DFT results

r2SCAN+rVV10 run on AgCuGaBS₄ [I4̄, #82] finished: ρ_calc = 4.59 g/cc, energy relative to competing phases = 10 meV atom⁻¹, cohesion energy = 4.15 eV/atom
r2SCAN+U run on NiSbAsO4 [Pmc21] finished: G = 28 GPa, E-modulus = 73 GPa
r²SCAN run on NaCaP [P-62m] finished: cell volume per atom = 22.6 Å³/atom
r²SCAN run on RbTlCa₂Re₂O₁₀ [P4/nmm, #129] finished: bulk modulus = 35 GPa
r²SCAN run on chromium diboride (CrB₂) [I4₁/amd, #141] finished: ΔEf = -0.34 eV/atom; vs experiment: CrB2 (P6/mmm): formation enthalpy = -130 kJ/mol (298 K)
r²SCAN run on dipotassium dimolybdate (K₂Mo₂O₇) [C2/m, #12] finished: magnetic moment per atom = 0.00 μB per atom
r2SCAN+rVV10 run on orthorhombic magnesium silicon nitride [Pna2₁, #33] finished: magnetic moment per atom = 0.00 μB per atom
r²SCAN run on KCdAlP₂ [P2/m, #10] finished: ΔEf = -0.60 eV/atom
r²SCAN run on MoBe2 [Fd-3m] finished: ΔEf = -0.33 eV/atom
r2SCAN+rVV10 run on AgSnF₆ [P1̄, #2] finished: G = 15 GPa, E-modulus = 39 GPa
r²SCAN run on orthorhombic SmInO₃ (remark: 4f levels left out) finished: calculated E_gap = 3.41 eV; vs experiment: band gap = 4.12 eV (orthorhombic perovskite, ceramic, diffuse reflectance spectroscopy)
r2SCAN+U ΔSCF, scaled to measurement run on Gd₂B₄O₉ [P1̄, #2] finished: estimated lowest 4f→5d absorption energy of Ce³⁺ = 4.06 eV
r²SCAN run on BaSr8CaSi4Se8 [Pmn21] finished: magnetic moment per atom = 0.00 μB per atom
r²SCAN run on CaTi₂O₄ [Cmcm, #63] finished: magnetic moment per atom = 0.00 μB per atom
r²SCAN run on NbW₃Mo₂(011) surface [Imma, #74] finished: vacuum work function = 3.69 eV
r²SCAN run on Ti20SnGeS36 [P3m1] finished: ρ_calc = 3.32 g/cc, energy relative to competing phases = 19 meV atom⁻¹, cohesion energy = 5.05 eV/atom, DOS(EF) = 0.48 per eV per atom